CoSn₃ in P4₂/mnm, No. 136 by PET-OMat-S (machine-learned potential) => ΔHf 0.12 eV per atom
Zn₇GeO₈ in Cm, No. 8 by rev-vdW-DF2 => ΔHf -1.40 eV per atom
FePdPt₂ in P4/mmm, No. 123 by PET-OMat-S (machine-learned potential) (remark: not the ground state) => mean atomic volume 14.8 A^3/atom
Mo4S3Te5 in Pm, +3% biaxial strain in the (001) plane by PBE0 => calculated Eg 1.40 eV
Ba₃Mo₂O₇ in I4/mmm, No. 139 by vdW-DF-cx => near-Fermi-level density of states (DOS, window half-width ≈ 0.4 eV) 0.379 states/eV per atom
Co₂PdGe in Fm3̄m, No. 225, lattice parameters set to Co₂NiGe values by PBEsol => net magnetization 0.47 Bohr magnetons per atom
Ti₆BSi₂ in P6̄2m, No. 189 by r²SCAN => mean atomic volume 14.6 A^3/atom; vs measured: volume 14.86 Å³/atom (diffraction)
TaGe in F-43m by PBEsol => near-Fermi-level density of states (DOS, window half-width ≈ 0.2 eV) 0.818 states/eV per atom, average Fermi velocity 3.878 10⁵ m/s
BaLiAgGeSe₄ in I4̄, No. 82, uniaxially strained by +3% along [001] by r²SCAN => lowest optical-branch frequency at the BZ center (negative for an imaginary mode) 37.27 cm^-1
3R-WSe₂ in R3m, No. 160 by rev-vdW-DF2 => second-order elastic constant C33 44.61 GPa, second-order elastic constant C44 15.63 GPa
Zn₆S₃SeTe₂ in P3m1, No. 156 by PBE => direction-averaged hole mass mh (harmonic mean) 0.316 m_0
GeSi2 in Cm, +2% uniaxial strain along [100] by PET-MAD-S 1.6 (machine-learned potential) => mean atomic volume 21.2 A^3/atom